Simulation summary

According to r²SCAN+rVV10, rocksalt CaS [Fm-3m, #225] has a bulk modulus of 63 GPa. Experiment gives it a bulk modulus of 64 GPa. At the r²SCAN+U level, pseudobrookite Fe2TiO5 (remark: not an altermagnet) shows a spin polarisation of a current along its best direction of 0.00 %, a largest altermagnetic splitting of 0.00 eV and a mean altermagnetic splitting of 0.000 eV. According to DFT-HSE06, Fe2BiO [I41/amd, #141] has a theoretical band gap of 0.00 eV. According to DFT-r2SCAN, KTaOCl4 [C2, #5] has a formation energy of -2.13 eV/atom. At the DFT-r2SCAN level, the (331) surface of Ti2CoNi [Fm-3m] shows a work function of 3.82 eV. At the DFT-HSE06 level, HfSe2S [P21/m, #11] shows a theoretical band gap of 1.07 eV. According to G0W0 with the Bethe-Salpeter equation (from r²SCAN), K4Hf5O12 [P-3m1] has a theoretical optical gap by G0W0 and the Bethe-Salpeter equation of 4.96 eV, an energy of the lowest direct exciton by G0W0 and the Bethe-Salpeter equation of 4.97 eV and a theoretical binding energy of the exciton that the optical gap counts of 0.43 eV. At the DFT-r2SCAN level, an ordered CoGa0.5Al0.5(331) slab [Fm-3m, #225] shows a surface energy of 2.22 J/m2. According to r²SCAN+rVV10, Cu2ZnSiTe2Se2 [P1, #1] has a net magnetic moment of 0.00 μB/atom. At the the study of doping limits (r²SCAN+rVV10, against HSE06's band edges) level, RhPS [P213, #198] shows a p-type doping limit above the valence-band top of 0.11 eV and a n-type doping limit below the conduction-band bottom of -0.24 eV. At the DFT-r2SCAN level, KClO4 [Pnma] shows a theoretical band gap of 6.76 eV. As measured, KClO4 (Pnma) has a band gap of 6.0 eV (approximate value). At the PBEsol+DMFT at 600 K with U = 4.5 eV and a fixed double counting level, ZrTiNi2H6 [Amm2] (u: 4.5, double counting: fixed, kelvin: 600) shows a magnetic ions' share of the states at the poorer edge of the gap by DMFT, taken as 0 if there is no gap or a wide band sets it of 0.00 %. At the DFT-r2SCAN level, Ca6ZrS8 [Fm-3m, #225] shows a formation energy of -2.33 eV/atom. At the r²SCAN+U level, CrTiSbO6 [P42nm, #102] shows a net magnetic moment of 0.00 μB/atom. At the DFT-r2SCAN level, a Fe13Rh3(210) slab [P4/mmm, #123] shows a surface energy of 2.54 J/m2. At the PBEsol against the same mixture relaxed again level, HfCo2B2 [I4/mmm] (compare: mixture) shows an energy in PBEsol above the mixture of its competing phases of -104 meV per atom. According to optB86b-vdW, GaTeCl [Pnnm] has a volume of 28.8 Å³/atom. In the lab, it shows a volume of 28.80 Å³/atom (diffraction). According to r²SCAN+rVV10, Ho(TeO3)Cl [Pnma, #62] has a shear modulus of 18 GPa and a Young's modulus of 49 GPa. According to DFT-PBEsol, Pd5PbAs [P4/mmm, #123] has a volume of 16.4 Å³/atom. At the DFT-r2SCAN level, C14 TiZn2 [P63/mmc, #194] (nonmagnetic calculation) shows a bulk modulus of 124 GPa. According to DFT-r2SCAN, Ruddlesden-Popper SrSm2Al2O7 has a shear modulus of 114 GPa and a Young's modulus of 285 GPa. In experiments on it, the shear modulus is 109.1 GPa (polycrystal, sound velocity) and the Young's modulus is 252.3 GPa (polycrystal, 94.8% dense, sound velocity). At the DFT-r2SCAN level, Li3CuB3O7 [P-1] shows a largest atomic moment of 0.68 μB, a magnetisation of 0.00 T and a lead of parallel spins over the best other order of -26 meV per magnetic atom. At the the RPA on the volume (on r²SCAN's orbitals) level, AcFe2H6 [P6/mmm, #191] shows a volume by the RPA of 9.27 Å³ per atom. At the DFT-r2SCAN level, CeCo9Ge4 [I4/mcm] shows a density of 8.63 g/cm³, an energy above competing phases of 31 meV/atom, a cohesive energy of 4.62 eV/atom and a states at Fermi level of 0.68 per eV per atom. At the r²SCAN+U level, Li2CrO3 [C2/c, #15] shows a formation energy of -2.25 eV/atom. At the DFT-r2SCAN level, Mo3Mn3B8 [Pmm2, #25] (remark: the magnetic order is undecided) shows a largest atomic moment of 2.48 μB, a magnetisation of 0.00 T, a size of the spin polarisation at Fermi level of 0.00 % and a lead of parallel spins over the best other order of -1 meV per magnetic atom. According to DFT-r2SCAN, a ScWTc2(331) slab [Fm-3m, #225] has a work function of 3.94 eV. According to AFQMC on the volume (with the RPA's size correction), RaAlSi5O2N7 [P1] has a bulk modulus by AFQMC of 166.9 GPa, a volume by AFQMC of 12.30 Å³ per atom and a correction by AFQMC to the volume of 0.1 %. At the DFT-r2SCAN level, rorisite (CaClF) shows a volume of 17.1 Å³/atom. In the lab, it shows a volume of 17.23 Å³/atom (diffraction). At the DFT-r2SCAN level, Ca4Ga3Ge [Pmm2, #25] shows a net magnetic moment of 0.00 μB/atom. According to r²SCAN+U+rVV10, Tl4Ni7(PO4)6 [Cm, #8] has a density of 6.05 g/cm³ and an energy above competing phases of -3 meV/atom. According to DFT-r2SCAN, a V2RuB2(010) slab [Cmmm, #65] has a surface energy of 3.51 J/m2.